With DFT-PBEsol, we obtain for Sc5SiTe4 (I4/m) a density of states within about 0.2 eV of the Fermi level of 0.594 states/eV per atom, a shear modulus (Hill average) of 37.79 GPa, a Young's modulus (Hill average) of 95.99 GPa, an elastic constant C11 of 136.1 GPa, an elastic constant C12 of 41.44 GPa and an elastic constant C13 of 23.47 GPa. With DFT-PBEsol, we obtain for In3GaAs3Sb (No. 38) a volume of 28.3 Å³/atom. With DFT-r2SCAN, we obtain for lead titanate (PbTiO3) (No. 11) a volume of 15.3 Å³/atom. In the lab, PbTiO3 (P4mm) shows a volume of 12.68 Å³/atom (298 K, diffraction). Calculations on Pt6Cu2Zn (No. 69) (using the Au6Cu2Zn cell parameters) with DFT-r2SCAN yield an elastic Debye temperature of 204.7 K. Calculations on Ta4W3Ru (No. 69) with DFT-r2SCAN yield a density of 17.23 g/cm³, a mean distance to the nearest neighbour of 2.777 Å, a lattice constant a of 6.425 Å, a lattice constant b of 9.087 Å and a lattice constant c of 18.17 Å. With SOGGA11-X, we obtain for cubic antiperovskite Sr3SnO (shear strain of +4.5% between the [110] and [001] directions) a calculated smallest direct gap of 1.463 eV, an energy relative to the unstrained cell of 7.098 meV/atom and a shear stress of 1.556 GPa. With vdW-DF3-opt2, we obtain for C20H16Br2 (P-1) (+1.6% biaxial strain in the (001) plane) (remark: doubtful) a mean electron mass of 1.92 m_e. With optB88-vdW, we obtain for marcasite FeS2 (Pnnm) (+2.4% uniaxial strain along [010], other dimensions held) (remark: doubtful) a hole mass (harmonic mean over directions) of 0.895 m_e. With rVV10, we obtain for C6H14N2 (No. 14) (+1.5% isotropic strain within the (001) plane) a volume of 7.6 Å³/atom. Experimentally, unstrained C6H14N2 (P21/c) has a volume of 8.56 Å³/atom (170 K, diffraction). With DFT-HSE06, we obtain for Cs2InBiBr6 (No. 225) a density of 4.205 g/cm³, a mean distance to the nearest neighbour of 3.153 Å, a lattice constant a of 11.91 Å and a mean distance from the In site to its 6 nearest neighbours of 3.095 Å. Calculations on SrCaW2O8 (No. 82) with GAM yield a mean electron mass of 2.78 m_e. Calculations on AuBi3O6 (No. 10) with DFT-HSE06 yield a calculated smallest direct gap of 2.414 eV. Calculations on Mn3Ge (No. 194) (under uniaxial strain of +1.6% in the [1-100] direction) with DFT-r2SCAN yield a calculated band gap of 0.00 eV. Experiment gives unstrained Mn3Ge (phase not stated) a band gap of 0 eV (a metal, no gap). Calculations on Pb2Zn2S3Se (No. 160) with DFT-r2SCAN (remark: doubtful: the gap is so narrow that the bands may be inverted) yield a mean electron mass of 0.22 m_e. Calculations on Hf4Zr2InBi2 (No. 38) with DFT-HSE06 yield a density of states within about 0.2 eV of the Fermi level of 0.288 states/eV per atom. Calculations on CaCo2Sn2 (No. 139) with DFT-r2SCAN yield a density of states within about 0.2 eV of the Fermi level of 0.476 states/eV per atom. Calculations on C3H3IN2O3 (No. 11) (1.5 GPa) with r2SCAN+D3(BJ) (remark: without LO-TO splitting) yield a top optical phonon of 3214 cm-1. Calculations on BaNiCu2 (No. 160) (-2% isotropic strain within the (0001) plane) with DFT-PBEsol yield a density of states within about 0.2 eV of the Fermi level of 0.569 states/eV per atom, a mean Fermi velocity of 4.680 10⁵ m/s, an energy relative to the unstrained cell of 10.01 meV/atom and a mean in-plane stress, positive in tension of -4.068 GPa. With BEEF-vdW, we obtain for cesium arsenate (Cs3AsO4) (No. 44) (remark: doubtful) a hole mass (harmonic mean over directions) of 5.791 m_e. With r2SCAN-L, we obtain for Ir5InAl4 (P4/mmm) a density of states within about 0.2 eV of the Fermi level of 0.245 states/eV per atom. Calculations on copper metavanadate (CuV2O6) (No. 2) (-2.4% isotropic strain within the (001) plane) with DFT-HSE06 yield a largest spin moment on one atom of 0.768 μB, an energy relative to the unstrained cell of 5.482 meV/atom and a mean in-plane stress, positive in tension of -2.693 GPa. Experiment gives unstrained CuV2O6 (triclinic, P-1) an ordered moment of 0.7 μB (for Cu, 0 K, powder neutron diffraction with NMR extrapolation). With revTPSS, we obtain for Co3Sn2Pd2Ni (No. 115) a density of states within about 0.2 eV of the Fermi level of 1.085 states/eV per atom, a spin polarisation near the Fermi level of -56.75 % and a largest spin moment on one atom of 1.465 μB. With DFT-PBEsol, we obtain for Cr2PdCu (P4/mmm) a volume of 12.6 Å³/atom. With EAM (force field), we obtain for TiCu3Al8 (No. 21) (12 GPa) (remark: doubtful: it relaxed to a cell whose proportions differ from the given one's by over 8%) a volume of 14.5 Å³/atom.